Computed values

compound  symmetry  measured  method  result
orthorhombic GeS  -  a = 10.47, b = 3.641, c = 4.297 Å (diffraction, on the paper's own axes)  AM05  unit-cell edge length a 10.354 angstrom; lattice constant b 3.648 angstrom; cell parameter along the c axis 4.228 angstrom
cubic Laves phase CaAl2  -  a = 8.04 Å (C15 (Cu2Mg type), diffraction)  BLYP  unit-cell edge length a 8.106 angstrom
rhombohedral LuCo3  No. 166  a = 4.955, c = 24.101 Å (PuNi3 type, X-ray diffraction)  revPBE  unit-cell edge length a 4.974 angstrom; cell parameter along the c axis 24.195 angstrom
ThSi2  P6/mmm  a = 4.136, c = 4.126 Å (hexagonal)  LDA  unit-cell edge length a 4.065 angstrom; cell parameter along the c axis 4.108 angstrom